In experiments on Ba2BiNbO6 (double perovskite, R-3), the band gap is 2.8 eV (film, 300 K, UV-vis-NIR absorption). DFT (PBEsol) predicts that the barium bismuth niobium oxide Ba$_{2}$BiNbO$_{6}$ (I4/m, tetragonal) has a computed band gap of 2.19 eV. LAK predicts that Na$_{4}$SiO$_{4}$ (P$\bar{1}$, triclinic) has a computed band gap of 3.84 eV.